* B2GaAl2N5 [I-4m2]: PBEsol (remark: without LO-TO splitting) highest phonon wavenumber at q = 0 (without LO–TO splitting) 1039 1/cm
* Pb3Ge2Si [Imm2]: PET-MAD-S 1.6 (machine-learned potential) (remark: without LO-TO splitting) highest phonon wavenumber at q = 0 (without LO–TO splitting) 358 1/cm
* NaLi2MoF6 [R-3], [0001] axis strained uniaxially by -3%: PBEsol (remark: without LO-TO splitting) highest phonon wavenumber at q = 0 (without LO–TO splitting) 532 1/cm
* VCrB2 [Amm2], P = 10 GPa: PET-OMat-S (machine-learned potential) (remark: without LO-TO splitting) highest phonon wavenumber at q = 0 (without LO–TO splitting) 858 1/cm
* InPO4 [Cmmm], [010]–[100] shear strain: +5.4%: PBEsol (remark: without LO-TO splitting) highest phonon wavenumber at q = 0 (without LO–TO splitting) 841 1/cm
* Sc3InY2N6 [Pmmm]: PBEsol (remark: without LO-TO splitting) highest phonon wavenumber at q = 0 (without LO–TO splitting) 616 1/cm
* AlN: PBEsol (remark: without LO-TO splitting) highest phonon wavenumber at q = 0 (without LO–TO splitting) 715 1/cm [experiment: AlN (F-43m): highest zone-centre phonon = 646 cm⁻¹ (film, infrared spectroscopic ellipsometry)]
* ZrS3 [P2_1/m], [100] axis strained uniaxially by +1%: r2SCAN+D3(BJ) (remark: without LO-TO splitting) highest phonon wavenumber at q = 0 (without LO–TO splitting) 541 1/cm [experiment: unstrained ZrS3 (P21/m): highest zone-centre phonon = 529 cm⁻¹ (298 K, Ag mode, Raman)]
* CsLiZnF6 [P312]: PET-MAD-S 1.6 (machine-learned potential) (remark: without LO-TO splitting) highest phonon wavenumber at q = 0 (without LO–TO splitting) 484 1/cm
* Ga5N3As2 [R3m], (10-10)-plane biaxial strain: +1%: CHGNet 0.3.0 (machine-learned potential) (remark: without LO-TO splitting) highest phonon wavenumber at q = 0 (without LO–TO splitting) 514 1/cm
* V4GaSn [P4/mmm], using the V4GaGe cell parameters: PBEsol (remark: without LO-TO splitting) highest phonon wavenumber at q = 0 (without LO–TO splitting) 370 1/cm
* P [R-3m], P = 2 GPa: r2SCAN+D3(BJ) (remark: without LO-TO splitting) highest phonon wavenumber at q = 0 (without LO–TO splitting) 615 1/cm [experiment: P (orthorhombic A17 black phosphorus, Cmce) at ambient pressure: highest zone-centre phonon = 467 cm⁻¹ (Raman)]
* AuLiCuPSe4 [I-4], +1.5% strain along [001], no Poisson relaxation: PET-MAD-S 1.6 (machine-learned potential) (remark: without LO-TO splitting) highest phonon wavenumber at q = 0 (without LO–TO splitting) 374 1/cm
* B2Cl3I3 [Pm]: rVV10 (remark: without LO-TO splitting) highest phonon wavenumber at q = 0 (without LO–TO splitting) 872 1/cm
* TaRuNi4 [F-43m]: r2SCAN (remark: doubtful; without LO-TO splitting) highest phonon wavenumber at q = 0 (without LO–TO splitting) 427 1/cm
* Mg2Co3Ga [R-3m], -1% biaxial strain in the (0001) plane: r2SCAN (remark: without LO-TO splitting) highest phonon wavenumber at q = 0 (without LO–TO splitting) 346 1/cm